Task: estimate the r²SCAN result for KCr₃F₁₀ in Fdd2, #43.
Answer: net magnetization 0.21 Bohr magnetons per atom

Q: What does MACE-MPA-0 (machine-learned potential) give for Mg₂CdZnO₄ in C2/m, #12?
A: The aggregate shear-wave velocity VS is 3.456 km/s and the θD from elastic constants is 520.3 K.

Q: What does PET-OMat-S (machine-learned potential) give for KIn₂CAs in P4mm, #99?
A: The min. optical phonon freq. at Γ (imag. as negative) is 60.90 cm^-1.

Task: estimate the r2SCAN+rVV10 result for GaAlNSb in R3m, #160.
Answer: calculated VBM–CBM gap 0.00 eV

Task: estimate the r2SCAN+rVV10 result for Mo₂SeTe₃ in P3m1, #156 (+2% uniaxial deformation along [112̄0]).
Answer: cell volume per atom 24.6 Å³/atom

Q: What does r2SCAN+D3(BJ) give for Cd₂Sn₂AsP₃ in Cm, #8 (remark: doubtful: it includes the strain energy of another functional's geometry)?
A: The formation energy from the elements is -0.14 eV atom⁻¹.

Q: What does PBE give for Ni₃Sn₃Sb in Cm, #8 (biaxially strained by +1.5% in the (100) plane)?
A: The cell volume per atom is 18.7 Å³/atom.

Task: estimate the PBE result for YScGaN₃ in Imm2, #44.
Answer: formation energy from the elements -1.08 eV atom⁻¹

Q: What does LDA (VWN) give for MgZnSeTe in R3m, #160?
A: The electronic DOS in a window of about ±0.2 eV centered on the Fermi energy is 0.192 states/eV per atom and the Fermi velocity averaged over the Fermi surface is 4.576 10⁵ m/s.

Task: estimate the r²SCAN result for Nb4CAs3 in P3m1.
Answer: electronic DOS in a window of about ±0.4 eV centered on the Fermi energy 0.477 states/eV per atom

Q: What does non-SCC DFTB (tight binding) give for silicon dioxide in P1, #1 (biaxially strained by -1% in the (001) plane)?
A: The strain energy is 0.607 meV/atom and the half-trace of the in-plane stress tensor (compression negative) is -0.556 GPa.

Task: estimate the SevenNet-0 (machine-learned potential) result for CoPd₂NiGe₄ in Pm, #6 (remark: doubtful: it relaxed to a cell whose proportions differ from the given one's by over 8%).
Answer: shear modulus (VRH average) 24.86 GPa, VRH Young's modulus 68.66 GPa, Poisson's ratio νH in the Hill approximation 0.381, speed of sound (longitudinal, polycrystalline) 3.877 km/s, aggregate shear-wave velocity VS 1.700 km/s and θD from elastic constants 231.8 K

Q: What does PET-OMat-S (machine-learned potential) give for GeSi3 in P21/m (remark: without LO-TO splitting)?
A: The highest Γ-point phonon frequency is 491 cm^-1.
Experiment gives Si0.75Ge0.25 (diamond-type random alloy, Fd-3m) a highest zone-centre phonon of 502 cm⁻¹ (film, 300 K, Raman scattering).

Task: estimate the LDA result for LiScCoH₅ in P4/nmm, #129 (biaxially strained by +3% in the (001) plane) (remark: doubtful: the gap is so narrow that the bands may be crossed or inverted).
Answer: calculated smallest valence-to-conduction band gap at the same k-point 0.059 eV

Task: estimate the PBEsol result for PdNi3GeSi3 in Pm (+2% uniaxial strain along [010]).
Answer: electronic DOS in a window of about ±0.2 eV centered on the Fermi energy 0.325 states/eV per atom

Task: estimate the PBEsol result for Ti₄C₃N in Pm3̄m, #221 (+3% uniaxial deformation along [001]).
Answer: volumetric mass density 5.056 g/cc, mean nearest-neighbour distance 2.123 angstrom, shortest C–neighbor distance in the first coordination shell 2.123 angstrom, maximum first-shell bond length around carbon 2.199 angstrom and mean transverse strain ε_trans -0.516 %

Q: What does PBE give for SrPbZr₂O₆ in Pmm2, #25 (lattice fixed to that of SrPbTi₂O₆)?
A: The calculated VBM–CBM gap is 3.32 eV.

Task: estimate the r2SCAN+D3(BJ) result for YbSi in Cmcm, #63 (-0.8% uniaxial deformation along [100]).
Answer: cell volume per atom 22.3 Å³/atom

Q: What does PBEsol give for HfNiGe₂ in Pmn2₁, #31 (-1.2% uniaxial deformation along [001])?
A: The unit-cell parameter a is 3.885 angstrom, the unit-cell parameter b is 5.993 angstrom, the c-axis lattice parameter is 5.336 angstrom, the volumetric mass density is 10.22 g/cc, the mean nearest-neighbour distance is 2.462 angstrom and the shortest Hf–neighbor distance in the first coordination shell is 2.651 angstrom.

Task: estimate the PBEsol result for TiPdGe₂ in Pmn2₁, #31.
Answer: volumetric mass density 7.953 g/cc, mean nearest-neighbour distance 2.569 angstrom, unit-cell parameter a 4.039 angstrom, unit-cell parameter b 5.908 angstrom, c-axis lattice parameter 5.242 angstrom and avg. NN distance at the Pd site (6 neighbors) 2.579 angstrom

Task: estimate the PBE result for FePtPdNi in Pmmm, #47 (remark: without LO-TO splitting).
Answer: highest Γ-point phonon frequency 221 cm^-1

Task: estimate the r²SCAN result for NaSb in P4/mmm, #123.
Answer: bulk modulus B 37 GPa

Q: What does PBEsol give for an isolated sheet of lead(II) selenide (uniaxial ΔL/L0 = -1% along the in-plane direction orthogonal to a shortest lattice vector)?
A: The min. optical phonon freq. at Γ (imag. as negative) is 36.21 cm^-1.

Task: estimate the PBE+U result for K₂Co₂F₇ in C2, #5.
Answer: unit-cell parameter a 13.36 angstrom, unit-cell parameter b 7.631 angstrom, c-axis lattice parameter 7.985 angstrom and cell angle beta (conventional cell) 126.5 degrees

Q: What does rev-vdW-DF2 give for GeBi₃SbS₇ in P3m1, #156 (biaxially strained by -2% in the (0001) plane)?
A: The cell volume per atom is 24.2 Å³/atom.

Q: What does LDA give for YSc₂In₃N₆ in P3m1, #156?
A: The me* is 0.47 m_0.

Task: estimate the vdW-DF-cx result for KNaAl₂Te₄ in I422, #97 (remark: doubtful).
Answer: orientationally averaged effective hole mass (harmonic average) 0.539 m_0

Q: What does LDA (VWN) give for YInGa₂O₆ in R3, #146?
A: The calculated smallest valence-to-conduction band gap at the same k-point is 2.629 eV.

Task: estimate the PBEsol result for rhombohedral germanium monotelluride (biaxially strained by +1.6% in the (0001) plane) (remark: without LO-TO splitting).
Answer: highest Γ-point phonon frequency 114 cm^-1
Measurements on unstrained GeTe (rhombohedral, R3m) find a highest zone-centre phonon of 140 cm⁻¹ (A1 mode, Raman).

Q: What does LDA give for In₂Al₂N₃As in Cm, #8 (-1.2% uniaxial deformation along [010])?
A: The cell volume per atom is 14.9 Å³/atom.

Q: What does r²SCAN give for Hf₅ZrN₆ in P2/m, #10?
A: The unit-cell parameter a is 5.551 angstrom, the unit-cell parameter b is 3.194 angstrom, the c-axis lattice parameter is 7.840 angstrom, the volumetric mass density is 12.76 g/cc, the mean nearest-neighbour distance is 2.242 angstrom and the cell angle beta (conventional cell) is 90.11 degrees.

Q: What does PBEsol give for In₄Al₂NSb₅ in P3m1, #156?
A: The cell volume per atom is 29.3 Å³/atom.